Simulation summary

Task: estimate the DFT (PBE) result for monoclinic Lu2TaNbO8 in P2 ((010) in-plane biaxial strain of +1.2%).
Answer: V/N 12 Å3/atom

Q: What does DFT (PBE) give for monoclinic Cd3In2SiO8 in Cm ((100) in-plane biaxial strain of -1%)?
A: The V/N is 14 Å3/atom.

Task: estimate the DFT (PBE) result for monoclinic RuNi in P2/m.
Answer: V/N 12 Å3/atom

Task: estimate the PBE+U result for triclinic MgVGeO5 in P-1.
Answer: V/N 11 Å3/atom

Task: estimate the DFT (r2SCAN) result for Hf2TiIrSi4 in Pm (-2.25% uniaxial strain along [010]).
Answer: V/N 16 Å3/atom

Q: What does CHGNet 0.3.0+D3(BJ) (machine-learned potential) give for trigonal InAsO4 in P3121 ((0001) in-plane biaxial strain of +1.6%)?
A: The V/N is 14 Å3/atom.

Q: What does DFT (r2SCAN) give for rhombohedral Hf2NbTi2C5 in R3m ((0001) in-plane biaxial strain of +0.75%)?
A: The V/N is 11 Å3/atom.

Task: estimate the SevenNet-l3i5 (machine-learned potential) result for LaYGa2O6 in P4/mmm (at 3 GPa).
Answer: V/N 11 Å3/atom

Q: What does DFT (PBEsol) give for orthorhombic SnSrTi2O6 in Amm2?
A: The V/N is 12 Å3/atom.

Q: What does DFT (PBEsol) give for AgInTe2 in P-4m2?
A: The V/N is 33 Å3/atom.
In the lab, AgInTe2 (I-42d) shows a volume of 33.02 Å³/atom (diffraction).

Q: What does vdW-DF2 give for tetragonal CuO in P4/nmm?
A: The V/N is 14 Å3/atom.
Experiment gives CuO (C2/c) a volume of 9.85 Å³/atom (diffraction).

Task: estimate the rSCAN result for tetragonal Sn2ZrTiO6 in P4mm.
Answer: V/N 14 Å3/atom

Q: What does DFT (PBEsol) give for Hf2NbVN4 in C2/m (+1.6% uniaxial strain along [010])?
A: The V/N is 11 Å3/atom.

Task: estimate the DFT (PBE) result for monoclinic CrAlB3 in Cm.
Answer: V/N 9 Å3/atom

Task: estimate the rVV10 result for trigonal Hf3Se4Te2 in P3m1.
Answer: V/N 28 Å3/atom

Task: estimate the DFT (r2SCAN) result for HfTiSn2S8 in C2/m.
Answer: V/N 23 Å3/atom